DFT results

tetragonal Na₂CdGeSe₄ in I4̄2m by DD-RSH-CAM → theoretical band gap 2.65 eV
rhombohedral intermetallic TiTa₄ in R3̄m by WC → density of states within about 0.2 eV of the Fermi level 1.560 states/eV per atom
WSTe in R3m, -1% biaxial strain in the (0001) plane by rev-vdW-DF2 → theoretical smallest direct gap 1.434 eV
gamma-germanium nitride, uniaxially strained by -2% along [001] by Hartree-Fock → energy relative to the unstrained cell 4.659 meV/atom, uniaxial stress, positive in tension -7.752 GPa
Zr2CO in R-3m, at 2 GPa by LDA → volume 12.0 Å³/atom
monoclinic KAlSeS in C2 by LDA (remark: doubtful: it includes the strain energy of another functional's geometry) → formation energy -1.20 eV/atom
cubic barium zirconium tin oxide Ba₂ZrSnO₆ in Fm3̄m by HSE06 → theoretical band gap 5.94 eV [expt.: BaZr0.5Sn0.5O3 (alloy, Pm-3m): band gap 4.2 eV (UV-vis diffuse reflectance at room temperature)]
monoclinic tetraarsenic pentasulfide (As₄S₅) in P2₁ by rVV10 → hole mass (harmonic mean over directions) 1.153 m_e, shear modulus (Hill average) 7.19 GPa, Young's modulus (Hill average) 18.23 GPa, Poisson's ratio (Hill average) 0.268